Computed values

With MS2, we obtain for GeSi3C4 (space group P3m1) (+1.5% biaxial strain in the (0001) plane) a computed smallest direct gap of 3.569 eV.

Calculations on rhombohedral ordered Ga₀.₅Al₀.₅N (space group R3m) with DFT-LDA yield a compression modulus of 160 GPa.

With CHGNet 0.3.0 (machine-learned potential), we obtain for orthorhombic VTa₂NbO₈ (space group Cmmm) a frequency of the lowest Γ-point optical mode (negative values denote imaginary frequencies) of 55.15 cm^-1.

With DFT (r2SCAN), we obtain for rhombohedral YTlO₃ (space group R32) an electron effective mass m* of 0.29 mₑ.

Calculations on ZnN4H8Br2 (space group C2/m) (+2% biaxial strain in the (001) plane) with DFT (r2SCAN) yield a volume per atom of 11 Å³/atom.

With DFT (PBE), we obtain for orthorhombic tungstia (space group Cmcm) (biaxially strained by +2.4% in the (010) plane) a direction-averaged in-plane stress σip (positive for tension) of 7.458 GPa.

With DFT (r2SCAN), we obtain for orthorhombic trisodium antimonide (space group Pmm2) (uniaxial [010] strain of +2.4%) (remark: doubtful) a DOS near EF (about ±0.2 eV) of 0.215 states/eV per atom and a Fermi-surface average of vF of 7.018 10⁵ m/s.

With DFT (r2SCAN), we obtain for hexagonal SrCuN (space group P6₃/mmc) an isotropic shear modulus μ (Hill approximation) of 49.47 GPa, a Young's modulus (Voigt–Reuss–Hill average) of 126.5 GPa, a second-order elastic constant C11 of 171.4 GPa, a second-order elastic constant C12 of 84.82 GPa, a second-order elastic constant C13 of 48.36 GPa and a second-order elastic constant C33 of 156.7 GPa.

With RPBE, we obtain for rhombohedral ordered MgS₀.₄Se₀.₄Te₀.₂ (space group R3m) an electron effective mass m* of 0.22 mₑ.

With DFT (r2SCAN), we obtain for a sheet of GeSnSe4 an EA of 5.5 eV.

With r²SCAN+D3(BJ), we obtain for cubic AgIn (space group Pm3̄m) (in the unit cell of AgCd) a DOS near EF (about ±0.2 eV) of 0.343 states/eV per atom and a Fermi-surface average of vF of 12.07 10⁵ m/s.

Calculations on Cu2FeSnS4 (space group I-42m) (+4.5% uniaxial strain along [110], other dimensions held) with DFT (PBE) yield a DOS near EF (about ±0.2 eV) of 0.342 states/eV per atom, a spin polarization around the Fermi energy of -61.76 %, a largest local spin magnetic moment μ_spin of 3.113 Bohr magnetons, a total energy per atom referenced to zero strain of 13.13 meV atom⁻¹ and a uniaxial stress (+ tensile, − compressive) of 4.624 GPa.

With DFT (PBEsol), we obtain for Heusler Co₂MnGa (space group Fm3̄m) (uniaxial [110] strain of +3%) a DOS near EF (about ±0.2 eV) of 0.567 states/eV per atom, a Fermi-surface average of vF of 1.927 10⁵ m/s, a spin polarization around the Fermi energy of 73.03 %, a largest local spin magnetic moment μ_spin of 2.583 Bohr magnetons, a total energy per atom referenced to zero strain of 7.871 meV atom⁻¹ and a uniaxial stress (+ tensile, − compressive) of 7.773 GPa. In the lab, unstrained Co2MnGa (L21, Fm-3m) shows an ordered moment of 3 μB (for Mn).

Calculations on monoclinic ordered In₀.₅GaAl₀.₅O₃ (space group Cm) with SevenNet-l3i5 (machine-learned potential) yield an isotropic shear modulus μ (Hill approximation) of 63.80 GPa, a Young's modulus (Voigt–Reuss–Hill average) of 167.0 GPa, a Hill-averaged Poisson ratio of 0.309, a vL (polycrystal) of 6.536 km/s, a polycrystalline transverse sound velocity of 3.438 km/s and a Debye characteristic temperature from elastic data of 505.5 K.

Calculations on cubic La₄SbBi₃ (space group Pm3̄m) with PET-MAD-S 1.6 (machine-learned potential) yield a volume per atom of 36 Å³/atom.

With DFT (PBEsol), we obtain for orthorhombic Sr₂Mn₂O₅ (space group Pbam) (biaxially strained by +1.5% in the (010) plane) (remark: not the ground state) a computed band gap of 0.0 eV.

With DFT (PBEsol), we obtain for zinc monoxide (biaxially strained by -0.75% in the (0001) plane) a lattice strain perpendicular to the (0001) planes of 0.756 %.

With DFT (PBEsol), we obtain for MgHfO3 (space group P4mm) a volume per atom of 14 Å³/atom.

With DFT (PBE), we obtain for Ta2H (space group C2/m) a ΔEf of -0.1 eV atom⁻¹. Experiment gives Ta2H (phase not stated) a formation enthalpy of -32.6 kJ/mol (single crystal, 298 K).

Calculations on trigonal GaAl₂N₃ (space group P3m1) (biaxially strained by -3% in the (0001) plane) with DFT (PBE) yield a lattice strain perpendicular to the (0001) planes of 1.469 %.

Calculations on rhombohedral ordered GaTe₀.₅Se₀.₅ (space group R3m) with PBE+D3(BJ) yield a frequency of the lowest Γ-point optical mode (negative values denote imaginary frequencies) of 49.30 cm^-1.

With DFT (PBEsol), we obtain for orthorhombic ruthenium diselenide (space group Pnnm) (uniaxial [010] strain of -2.4%) (remark: doubtful) a ⟨ε∞⟩ of 19.19 and an isotropically averaged refractive index n(λ → ∞) of 4.381.

Calculations on beta-gallium monosulfide (starting from the P63/mmc structure) with PBE+D3(BJ) yield a computed smallest direct gap of 1.648 eV. Measurements on GaS (P63/mmc) find a smallest direct gap of 3.05 eV.

Calculations on tetragonal BaIn₂ (space group P4/nmm) (uniaxial [110] strain of -3%) with DFT (PBEsol) (remark: doubtful) yield a total energy per atom referenced to zero strain of 3.537 meV atom⁻¹.

With PET-OMat-S (machine-learned potential), we obtain for monoclinic Hf₂Zr₅CN₆ (space group Cm) (biaxially strained by -1.2% in the (001) plane) a total energy per atom referenced to zero strain of 4.849 meV atom⁻¹ and a direction-averaged in-plane stress σip (positive for tension) of -5.454 GPa.

With LAK, we obtain for dolomite-type BaB₂SnO₆ a ΔEf of -2.7 eV atom⁻¹.

Calculations on monoclinic ordered NiGe₀.₅Si₀.₅ (space group P2₁/m) with DFT-LDA yield a DOS near EF (about ±0.4 eV) of 0.275 states/eV per atom.

With DFT-LDA, we obtain for cubic CsPbBr3 (space group Pm-3m) (-1.5% uniaxial strain along [110]) a harmonic average of the effective mass of holes over crystal directions of 0.133 mₑ. In the lab, unstrained CsPbBr3 (Pnma) shows a hole mass of 0.24 m_e (single crystal, angle-resolved photoelectron spectroscopy).

Calculations on w-BN (space group P63mc) with DFT (r2SCAN) yield a volume per atom of 6 Å³/atom. When BN (F-43m) is measured, the volume is 5.91 Å³/atom (diffraction).

With PET-OMat-S (machine-learned potential), we obtain for orthorhombic vanadium(V) sulfide (space group Cmmm) (relaxed from Cmmm) a ΔEf of -0.4 eV atom⁻¹.

With DFT (PBE), we obtain for tetragonal Co₄Hf₄Si₇ (space group I4/mmm) (biaxially strained by -3% in the (001) plane) a volume per atom of 13 Å³/atom.

With DFT (PBEsol), we obtain for rhombohedral ordered Hf₀.₄Zr₀.₄Ti₀.₂O₂ (space group R3̄m) a volume per atom of 10 Å³/atom.